Simulation summary

- Nb3Ru (Fm-3m), at 15 GPa: HISS cell volume per atom 15 A^3/atom
- orthorhombic Se₂Si (Ibam, No. 72), at p = 1 GPa: r2SCAN+D3(BJ) cell volume per atom 26 A^3/atom [measured: Se2Si (Ibam) at ambient pressure: volume 28.28 Å³/atom (diffraction)]
- In2GaN3 (P-3m1): GFN1-xTB (tight binding) cell volume per atom 13 A^3/atom
- cubic BAs (F-43m), at 6 GPa: AM05 cell volume per atom 13 A^3/atom [measured: BAs (F-43m) at ambient pressure: volume 13.63 Å³/atom (diffraction)]
- ordered GeSe₀.₂₅Te₀.₇₅ (Cmmm, No. 65): LDA cell volume per atom 24 A^3/atom
- B₂GeO₃S₃Zr (P1, No. 1): GGA-PBEsol cell volume per atom 17 A^3/atom
- O₆SSrTe (R3, No. 146): LDA cell volume per atom 20 A^3/atom
- Mg2PbS3 (P-3m1), -1% biaxial strain in the (0001) plane: GGA-PBEsol cell volume per atom 20 A^3/atom
- C₃Ge₂PbSi₄ (Cm, No. 8): r2SCAN+rVV10 cell volume per atom 15 A^3/atom
- SiO2 (Ibam), -2.4% biaxial strain in the (010) plane: r²SCAN cell volume per atom 12 A^3/atom [measured: unstrained SiO2 (P3221): volume 12.58 Å³/atom (298 K, diffraction)]
- AsGaInP (R3m, No. 160): GGA-PBEsol cell volume per atom 24 A^3/atom
- Ag₂CdI₄ (I-42m, No. 121), biaxially strained by -1.2% in the (100) plane: r²SCAN cell volume per atom 38 A^3/atom
- CSi₄Sn (Imm2, No. 44), at p = 12 GPa: PET-OMat-S (machine-learned potential) cell volume per atom 17 A^3/atom
- Y3Ag2AuCu3In3 (Imm2): GGA-PBEsol cell volume per atom 19 A^3/atom
- AlGa₂Sr₄ (R-3m, No. 166): HSE06 cell volume per atom 34 A^3/atom
- Al₂Mo₂Ti (P4/mbm, No. 127): LDA cell volume per atom 15 A^3/atom
- CdO (P6₃mc, No. 186): r2SCAN+SOC cell volume per atom 16 A^3/atom [measured: CdO (Fm-3m): volume 12.95 Å³/atom (diffraction)]
- Co₂Hf₂MoTa (Fmm2, No. 42): SevenNet-l3i5 (machine-learned potential) cell volume per atom 16 A^3/atom
- GaIn₂P₃ (I-4m2, No. 119): r²SCAN cell volume per atom 24 A^3/atom
- CaMgO₈Y₄ (Amm2, No. 38): GGA-PBEsol cell volume per atom 13 A^3/atom
- ordered InP₀.₅As₀.₅ (P3m1, No. 156): r²SCAN cell volume per atom 27 A^3/atom
- Ag₂KSbSe₄ (I-42m, No. 121): HSE06 cell volume per atom 30 A^3/atom
- Sr2HgO3 (R-3m): r²SCAN cell volume per atom 19 A^3/atom
- YZnIn5 (P4/mmm): optB88-vdW cell volume per atom 25 A^3/atom
- B₈MgTa₃ (P6/mmm, No. 191): HSE06 cell volume per atom 9 A^3/atom
- InN₃Sc₂ (I4/mmm, No. 139): PET-OMat-S+D3(BJ) (machine-learned potential) cell volume per atom 12 A^3/atom
- GeO2 (I41/amd): GGA-PBEsol cell volume per atom 11 A^3/atom [measured: GeO2 (P42/mnm): volume 9.26 Å³/atom (diffraction)]
- MgAu2SiSe4 (Pmn21): GGA-PBEsol cell volume per atom 24 A^3/atom
- Cs₂F₅Zn (P4/mmm, No. 123), biaxially strained by -1% in the (001) plane: MACE-MPA-0 (machine-learned potential) cell volume per atom 24 A^3/atom
- MgZn4Se5 (I-4m2), -3% biaxial strain in the (001) plane: r²SCAN cell volume per atom 23 A^3/atom
- IrSbP (P21/c), +3% biaxial strain in the (001) plane: GGA-PBEsol cell volume per atom 19 A^3/atom
- Ru₂Ta (Cmmm, No. 65): PET-OMat-S (machine-learned potential) cell volume per atom 15 A^3/atom